| Crystal | Space group | observed | Theory | Remark | Result |
|---|---|---|---|---|---|
| rhombohedral SnMnY₂O₆ | R3 | - | r2SCAN+U | - | hole effective mass m_h* in the (001) plane 3.8 m_0; m_h* (∥ c) 2.4 m_0 |
| 8H-BaMnO3 | P63/mmc | BaMnO3 (P63cm): ordered moment = 1.31 μB (for Mn, at 1.7 K, by neutron diffraction, on a powder) | HSE06 hybrid DFT | - | largest absolute integrated magnetization in any Mn atomic sphere 2.62 μ_B |
| orthorhombic Cu₃BiS₃ | P2₁2₁2₁ | - | r2SCAN meta-GGA | - | nearest-neighbour Cu–S distance 2.23 Å; nearest-neighbour Bi–S distance 2.60 Å |
| hexagonal PtDyAs | P6₃/mmc | - | r2SCAN meta-GGA | - | average volume per atom 20.0 Å³ per atom |
| Ba4Ag3Te | Pm | - | r2SCAN meta-GGA | - | net magnetic moment μ 0.06 μB/atom |
| tetragonal HfTe | I4₁md | - | r2SCAN meta-GGA | - | Hf 5d partial density of states at the Fermi level per eV per Hf atom 0.090; Te 5s partial density of states at the Fermi level per eV per Te atom 0.001; Te 5p partial density of states at the Fermi level per eV per Te atom 0.004 |
| monoclinic Sn₃Rh₂Sr₂ | C2/m | - | r2SCAN meta-GGA | - | ε′(633 nm) 2.5; imaginary permittivity ε″ at 633 nm 14 |
| triclinic KSbSeS | P1̄ | - | r2SCAN+rVV10 | - | size of the Sb NMR quadrupolar coupling C_Q 303 MHz; highest-frequency Sb NQR line 83.4 MHz; V_zz at the Se nucleus 27.7 ×10²¹ V/m²; EFG asymmetry (Se) 0.88; V_zz at the S nucleus 12.3 ×10²¹ V/m²; EFG asymmetry (S) 0.82 |
| monoclinic BeNd₂BaO₅ | P2₁/c | - | r2SCAN meta-GGA | - | size of the Be NMR quadrupolar coupling C_Q 0.237 MHz; highest-frequency Be NQR line 0.131 MHz |
| BaSn(AsO4)2 | C2/m | - | r2SCAN shifted to the HSE06 gap | - | zero-frequency electronic refractive index 1.73; electronic part of the relative permittivity (ε_el) 2.99; index of refraction n for 589 nm light 1.75; birefringence in the long-wavelength limit 0.058; refractive-index anisotropy at 589 nm 0.060; constringence 49 |
| LaCu4In8 | I4/mmm | - | r2SCAN meta-GGA | - | V_zz at the La nucleus 1.96 ×10²¹ V/m²; EFG asymmetry (La) 0.00; size of the La NMR quadrupolar coupling C_Q 9.77 MHz; highest-frequency La NQR line 2.09 MHz; V_zz at the Cu nucleus -1.49 ×10²¹ V/m²; EFG asymmetry (Cu) 0.56 |
| orthorhombic C₄H₁₆Cl₆N₂Sn | Pnnm | - | r2SCAN+rVV10 | - | V_zz at the N nucleus 1.45 ×10²¹ V/m²; EFG asymmetry (N) 1; size of the N NMR quadrupolar coupling C_Q 0.717 MHz; highest-frequency N NQR line 0.717 MHz; V_zz at the Sn nucleus 0.45 ×10²¹ V/m²; EFG asymmetry (Sn) 0.36 |
| orthorhombic CoCrHf | Imma | - | r2SCAN meta-GGA | - | largest spin magnetic moment in an atom-centered sphere 2.24 μ_B; average spin splitting in the highest 1 eV of occupied states 0.150 eV; mean spin-splitting energy over the first 1 eV of the unoccupied bands 0.17 eV; maximum current spin polarization 15 %; energy difference E_non-AM − E_AM between the most stable non-altermagnetic and altermagnetic orders 52 meV per magnetic atom |
| NaBiCd2F8 | I4/mmm | - | HSE06 hybrid DFT | - | computed lowest direct bandgap 6.10 eV; computed fundamental gap including spin–orbit effects 5.22 eV; computed minimum direct band gap with spin-orbit coupling 5.70 eV |
| tetragonal Ru₂CoV | P4/mmm | - | r2SCAN meta-GGA | metallic, and in good metals electrons carry most of the heat | bulk modulus divided by modulus of rigidity 2.02; P-wave velocity V_P 6.52 km/s; transverse wave speed c_T 3.56 km/s; Debye-averaged speed of sound 3.97 km/s; Debye temperature θ_D 508 K; κ_min 1.4 W/mK |
| trigonal NpNiCl₆ | P3̄1m | - | r2SCAN+U+rVV10 | - | largest spin magnetic moment in an atom-centered sphere 2.86 μ_B |